formula & symmetry & system & method & remark & result & experiment \\
\hline
Nb$_{2}$RuCu & P4/mmm & - & HSE06 & without LO-TO splitting & ω$_{max}$(Γ) 263 cm^-1 & - \\
La$_{2}$CuSbS$_{5}$ & Ima2 & - & PET-OMat-S (machine-learned potential) & - & average volume per atom 21.7 Å3/atom & - \\
Zr$_{2}$Co & I4/mcm & - & EAM (force field) & doubtful: it relaxed to a cell whose proportions differ from the given one's by over 8%; without LO-TO splitting & ω$_{max}$(Γ) 267 cm^-1 & - \\
MoCu$_{2}$Al & P2/m & - & PBEsol & - & average volume per atom 13.4 Å3/atom & - \\
Ga$_{5}$AlN$_{6}$ & P3m1 & - & PBEsol & - & average volume per atom 11.2 Å3/atom & - \\
AgNi2In & P63/mmc & on the lattice of MgNi2In & WC & doubtful: the average over energy may be far from the value at the Fermi level itself, and can even change the other way & electronic density of states near the Fermi level (within about 0.2 eV) 0.660 states/eV per atom & - \\
Cu3Sc3SeS5 & P31m & on the lattice of Cu3Al3SeS5 & PBEsol & - & frequency of the lowest Γ-point optical mode (negative values denote imaginary frequencies) -43.34 cm^-1 & - \\
SrMgSe2 & R-3m & - & r2SCAN & - & average volume per atom 25.4 Å3/atom & - \\
MgHgCdS$_{3}$ & Imm2 & - & r2SCAN & without LO-TO splitting & ω$_{max}$(Γ) 346 cm^-1 & - \\
YMn2Sn2 & I4/mmm & - & PBEsol & not the ground state & total magnetic moment per atom 0.92 Bohr magnetons per atom & - \\
Mg$_{2}$CdP$_{2}$ & P3m1 & - & PET-OMat-S (machine-learned potential) & - & polycrystalline shear modulus in the Voigt-Reuss-Hill approximation 21.55 GPa; Young's modulus (Voigt–Reuss–Hill average) 58.04 GPa; elastic stiffness c11 107.0 GPa; elastic stiffness c12 55.87 GPa; elastic stiffness c13 35.82 GPa; elastic stiffness c33 100.7 GPa & - \\
beta-WB & Cmcm & -1.2% uniaxial strain along [010] & PBEsol & - & average volume per atom 10.2 Å3/atom & unstrained WB (I41/amd): volume 10.27 Å³/atom (diffraction) \\
MgTiAu2Si2 & P-6m2 & - & HSE06 & doubtful: it includes the strain energy of another functional's geometry & formation enthalpy -0.46 eV/atom & - \\
chalcopyrite AgGaS2 & I-42d & -0.75% uniaxial strain along [001] & WC & - & average volume per atom 21.2 Å3/atom & unstrained AgGaS2 (I-42d): volume 21.30 Å³/atom (diffraction) \\
AgCdGaSe$_{3}$ & Cm & - & PBEsol & - & formation enthalpy -0.44 eV/atom & - \\
BaGa$_{3}$Mg & I4mm & - & PET-OMAD-S (machine-learned potential) & - & frequency of the lowest Γ-point optical mode (negative values denote imaginary frequencies) 36.76 cm^-1 & - \\